First-principles data

* half-Heusler ZrCoSb (space group F-43m): r2SCAN+rVV10 lattice parameter a 6.047 Å; vs experiment: a = 6.068 Å (MgAgAs type (half-Heusler))
* PbCu$_2$O$_2$ (space group C2/c, monoclinic): hybrid DFT (HSE06) computed smallest direct gap 1.91 eV; vs experiment: band gap 1.7 eV (powder, optical measurement)
* orthorhombic Cs$_2$SO$_4$: r2SCAN+rVV10 E$_f$ -2.11 eV/atom; vs experiment: formation enthalpy -1443 kJ/mol, or -2.1366 eV/atom (298 K)
* Ba$_6$Al$_4$(B$_6$O$_{13}$)(B$_6$O$_{14}$)(BO$_3$)$_2$ (space group P-1, triclinic), on the r2SCAN structure: HSE06 with spin-orbit coupling computed E$_{gap}$ 6.29 eV
* Ba$_2$YGaTe$_5$ (space group Cmc2$_1$, orthorhombic): r2SCAN+D3 E$_f$ -1.56 eV/atom
* goslarite (ZnSO$_4$·7H$_2$O): DFT (r2SCAN) bulk modulus B$_0$ 28 GPa
* C54 TiSi$_2$ (space group Fddd, orthorhombic): DFT (PBE) c$_{33}$ 398 GPa, c$_{44}$ 71.7 GPa, c$_{66}$ 114 GPa
* cubic Y$_2$O$_3$ (space group Ia-3, cubic): vdW-DF-cx bulk modulus B$_0$ 148 GPa; vs experiment: bulk modulus 150 GPa (cubic)
* RbCuZrSe$_3$ (space group Cmcm, orthorhombic): DFT (r2SCAN) lattice parameter a 3.914 Å, b-axis lattice constant 15.320 Å, c 10.230 Å; vs experiment: a = 3.895 Å (single crystal, 293 K, single-crystal X-ray diffraction, on the paper's own axes)
* rock-salt RbH (space group Fm-3m): AM05 computed E$_{gap}$ 2.87 eV; vs experiment: optical gap 4.91 eV (at an unstated temperature, by optical transmission)
* rhombohedral Bi$_2$Te$_3$ (space group R-3m, rhombohedral): rVV10 volume 36.6 Å³/atom; vs experiment: volume 33.87 Å³/atom (diffraction)
* c-Hf$_3$N$_4$: rev-vdW-DF2 aggregate shear modulus 142 GPa, Young's modulus (isotropic average) 357 GPa, isotropic transverse contraction ratio 0.258, c$_{11}$ 450 GPa, c$_{12}$ 144 GPa, c$_{13}$ 144 GPa